Sc2AlAs3 (Immm) | PBE | volume 20.1 Å³ per atom
ordered Si$_{0.5}$Ge$_{0.5}$O$_2$ (I$\bar{4}$m2, no. 119) | PBE | calculated band gap 3.03 eV
HfSiO4 (P21) | MACE-MPA-0 (machine-learned potential) | volume 23.4 Å³ per atom; vs expt.: HfSiO4 (I41/amd): volume = 10.73 Å³/atom (diffraction)
AgCu3Ni2Sn2 (Amm2), -1.5% biaxial strain in the (010) plane | LDA | density of states within about 0.2 eV of the Fermi level 0.458 states/eV per atom
RuNiGe$_2$ (P4/mmm, no. 123) | SevenNet-0 (machine-learned potential) (remark: without LO-TO splitting) | highest zone-center phonon 188 cm⁻¹
A-type Y$_2$O$_3$, under biaxial strain of +1% in the (10$\bar{1}$0) plane | HSE06@PBE | calculated band gap 5.97 eV; vs expt.: unstrained Y2O3 (Ia-3): band gap = 5.5 eV
Pb$_2$SnSe$_4$ (Ama2, no. 40) | MACE-MPA-0 (machine-learned potential) | formation energy -0.45 eV per atom
GeSi$_2$ (P$\bar{3}$m1, no. 164), under biaxial strain of +1.2% in the (0001) plane | GFN1-xTB (tight binding) | lowest optical phonon at the zone centre (negative if imaginary) 61.47 cm⁻¹
YInN$_2$ (P4/mmm, no. 123), uniaxial [110] strain of +2% | PET-MAD-S 1.6 (machine-learned potential) | volume 13.9 Å³ per atom
TiNb$_2$N$_3$ (P4/mmm, no. 123) | PBEsol | volume 10.1 Å³ per atom
ordered YIn$_{0.5}$Ga$_{0.5}$O$_3$ (P$\bar{6}$m2, no. 187), uniaxial [1$\bar{1}$00] strain of -2% | PET-OMat-S+D3(BJ) (machine-learned potential) | energy relative to the unstrained cell 2.533 meV/atom | uniaxial stress, positive in tension -3.029 GPa
La$_2$LuAlO$_6$ (C2/m, no. 12) | LAK | electron effective mass 1.03 electron masses